compound; symmetry; case; experiment; method; remark; result
RbBr2; I4/mmm, No. 139; -; -; r2SCAN meta-GGA; without LO-TO splitting; highest phonon wavenumber at q = 0 (without LO–TO splitting) 223 cm⁻¹
LiIrBi2O6; R3, No. 146; -; -; r2SCAN+rVV10; -; cell volume per atom 12.3 Å^3/atom
ordered Mg0.25Zn0.75S0.5Te0.5; R3m, No. 160; -; -; DFT (PBEsol); -; cell volume per atom 24.3 Å^3/atom
Sn4PbGeSi2; Cm, No. 8; -; -; DFT (PBEsol); -; cell volume per atom 29.6 Å^3/atom
fcc ErH2; -; -; volume = 11.20 Å³/atom (diffraction); DFT (PBEsol); -; cell volume per atom 11.4 Å^3/atom
ordered GaP0.2As0.2Sb0.6; R3m, No. 160; -; -; DFT (PBEsol); -; compression modulus 58 GPa
MoRh3Zn2; P4/mmm, No. 123; -; -; DFT (PBEsol); -; cell volume per atom 13.5 Å^3/atom
BaPtZn2Si; I4mm; -; -; SCAN; -; calculated energy gap 0.00 eV
LiN3; R-3m, No. 166; -; -; r2SCAN+D4; -; cell volume per atom 10.7 Å^3/atom
CsGeSbI6; P312, No. 149; under 3 GPa pressure; -; r2SCAN meta-GGA; without LO-TO splitting; highest phonon wavenumber at q = 0 (without LO–TO splitting) 173 cm⁻¹
Si3C; P-3m1; -; -; DFT (PBEsol); without LO-TO splitting; highest phonon wavenumber at q = 0 (without LO–TO splitting) 734 cm⁻¹
Ag2HgGeS2Se2; Fmm2; -; -; PET-OMat-S (machine-learned potential); -; "polycrystalline shear modulus in the Voigt-Reuss-Hill approximation 15.42 GPa; Hill-averaged Young's modulus 41.70 GPa; Poisson's ratio (Hill) 0.353; polycrystalline longitudinal sound velocity 3.429 km/s; polycrystalline shear wave velocity 1.636 km/s; ΘD (elastic) 185.8 K"
La3In2; I4/mmm, No. 139; -; -; HSEsol; -; lowest zone-center optical phonon frequency (negative if imaginary) 18.84 cm⁻¹
MgAu2SnSSe3; Cm; -; -; r2SCAN meta-GGA; -; E_f -0.46 eV/atom
RaSnO3; Pm-3m, No. 221; -; -; OFR2; -; electron band mass 0.12 m_e
ordered In0.25Al0.75Sb; Pmm2, No. 25; -; -; WC; -; calculated energy gap 0.84 eV
MgCrO4; P21/c, No. 14; lattice fixed to that of MgMoO4; -; DFT (PBEsol); -; lowest zone-center optical phonon frequency (negative if imaginary) 42.12 cm⁻¹
CsAuF6; R-3m, No. 166; -; -; r2SCAN+SOC; -; cell volume per atom 18.6 Å^3/atom
CuScSi2O6; R32, No. 155; -; -; OFR2; -; electron band mass 0.82 m_e
rhombohedral CdSnO3; -; -; "a = 5.453, c = 14.96 Å; CdSnO3 (perovskite type, Pnma): density = 7.615 g/cm³ (X-ray cell volume)"; r2SCAN meta-GGA; -; "unit-cell parameter a 5.490 Å; unit cell dimension c 15.06 Å; mass per unit volume 7.071 g cm⁻³; average nearest-neighbor distance ⟨dNN⟩ 2.092 Å"
ordered TiPtSn0.25Si0.75; P-43m, No. 215; -; -; DFT (PBEsol); -; "mh* (harmonic average over directions) 0.728 m_e; polycrystalline shear modulus in the Voigt-Reuss-Hill approximation 70.86 GPa; Hill-averaged Young's modulus 187.0 GPa; highest phonon frequency at q = 0 for the cell used in the calculation 354.4 cm⁻¹; mixing energy relative to TiPtSn and TiPtSi in the F-43m structure 19.61 meV per atom; Poisson's ratio (Hill) 0.319"
CdGa2Se4; P-42m, No. 111; -; CdGa2Se4 (I-4): band gap = 2.43 eV (single crystal, photoelectric measurements); TASK; -; calculated energy gap 2.28 eV
ordered Ge0.5Sn0.5S1.5Se0.5; Pm, No. 6; -; -; rVV10; without LO-TO splitting; highest phonon wavenumber at q = 0 (without LO–TO splitting) 319 cm⁻¹
HfZr2Ru3; P4/mmm, No. 123; uniaxial [001] strain of -4.5%; -; MACE-MPA-0 (machine-learned potential); -; "strain energy 34.00 meV per atom; uniaxial stress (+ tensile, − compressive) -14.41 GPa"
AuPbBi; F-43m, No. 216; -; -; PBEsol+SOC; -; compression modulus 65 GPa
WIrGe; F-43m, No. 216; -; -; HISS+SOC; -; cell volume per atom 16.9 Å^3/atom
ZrPtGa; P63/mmc, No. 194; uniaxial [11-20] strain of +0.75%; -; PET-MAD-S 1.6 (machine-learned potential); -; lowest zone-center optical phonon frequency (negative if imaginary) -56.50 cm⁻¹
face-centered cubic Ag; -; uniaxial [111] strain of -0.8%; unstrained Ag (Fm-3m): volume = 16.87 Å³/atom (diffraction); WC; -; cell volume per atom 16.8 Å^3/atom
AuSiAs; R3m, No. 160; -; -; optB88-vdW; -; electron band mass 0.17 m_e
Cd3Sb2; P-3m1, No. 164; lattice fixed to that of In3Sb2; -; HSE06 hybrid DFT; -; calculated energy gap 0.00 eV
NbPt2Al3; P4/mmm, No. 123; -; -; DFT (PBEsol); -; "product of resistivity and electron mean free path in the ab plane 14.79 10⁻¹⁶ Ω m²; (ρλ)_c 17.93 10⁻¹⁶ Ω m²; Poisson's ratio (Hill) 0.360; polycrystalline longitudinal sound velocity 4.972 km/s; polycrystalline shear wave velocity 2.328 km/s; ΘD (elastic) 316.5 K"
wurtzite ZnO; P63mc; +1% uniaxial strain along [11-20]; "unstrained ZnO (P63mc): thermal conductivity = 54 W/(m K) (single crystal, along c, 300 K); unstrained ZnO (wurtzite, P63mc): thermal conductivity = 0.54 W/(cm K) (approximate value), thermal conductivity = 60 W/(m K) (in the basal plane)"; r2SCAN meta-GGA; -; "lowest zone-center optical phonon frequency (negative if imaginary) 92.02 cm⁻¹; average lattice thermal conductivity at 300 K 48.77 W/m·K; in-plane (⊥ c) lattice thermal conductivity at 300 K 47.18 W/m·K; lattice thermal conductivity parallel to c (300 K) 51.94 W/m·K; average lattice thermal conductivity of the isotopically pure crystal at 300 K 54.02 W/m·K"